Computed values

ZrSi₂O₆ (space group C222, #21), +1.5% shear strain between [001] and [100] by PBE → mean nearest-neighbor separation 1.666 angstrom, shortest bond length from Si to its first coordination sphere 1.626 angstrom, longest Si–neighbour distance in the first coordination sphere 1.633 angstrom
strontium iridium oxide Sr₂IrO₄ (space group I4/mmm, #139) by PET-OMat-S (machine-learned potential) → volume per atom 14.2 Å^3/atom [lab value: Sr2IrO4 (I41/acd): volume 13.89 Å³/atom (diffraction)]